Simulation summary

compound  symmetry  case  method  remark  result  experiment
Cd3Hg3Se2Te4  Cm  -  PET-MAD-S 1.6 (machine-learned potential)  without LO-TO splitting  top zone-centre optical mode 169 cm^-1  -
KRb3Tl2I6  C2  -  r²SCAN+SOC  doubtful: it includes the strain energy of another functional's geometry  enthalpy of formation -1.5 eV/atom  -
AgAlS2  P63/mmc  -  r²SCAN+D4  -  volume 19 Å³ per atom  AgAlS2 (P3m1): volume 18.14 Å³/atom (diffraction)
Cs3KH4S4  R3m  -  DFT (r2SCAN)  -  effective mass of electrons 0.41 m_e  -
YScAlN3  P3m1  +2% uniaxial strain along [0001]  DFT-LDA  doubtful: the gap is so narrow that the bands may be inverted  directionally averaged hole effective mass (harmonic mean) 0.437 m_e  -
AgSn4  I4/mmm  -  DFT (PBEsol)  -  enthalpy of formation 0.0 eV/atom  -
Ta5ZrC3  P3m1  -  DFT (r2SCAN)  -  density of states within about 0.2 eV of the Fermi energy 0.397 states/eV per atom  -
CsNa4H5  C2/m  -  DFT (PBEsol)  -  enthalpy of formation -0.2 eV/atom  -
Co2NiIn2  R3m  -  AM05  -  density of states within about 0.2 eV of the Fermi energy 1.346 states/eV per atom; spin polarization near the Fermi level -68.49 %; largest atomic spin magnetic moment 1.518 Bohr magnetons  -
Pt3SeS5  P3m1  -  rVV10  -  Hill shear modulus 34.76 GPa; isotropic Young's modulus in the Voigt–Reuss–Hill (VRH) scheme 85.58 GPa; C11 185.4 GPa; C12 56.24 GPa; C13 30.83 GPa; C33 34.90 GPa  -
Ag3WO3F3  R3  -  DFT (r2SCAN)  -  effective mass of electrons 0.63 m_e  -
ordered Mg0.5Cd0.5I  P63/mmc  -  vdW-DF3-opt2  -  directionally averaged hole effective mass (harmonic mean) 0.746 m_e  -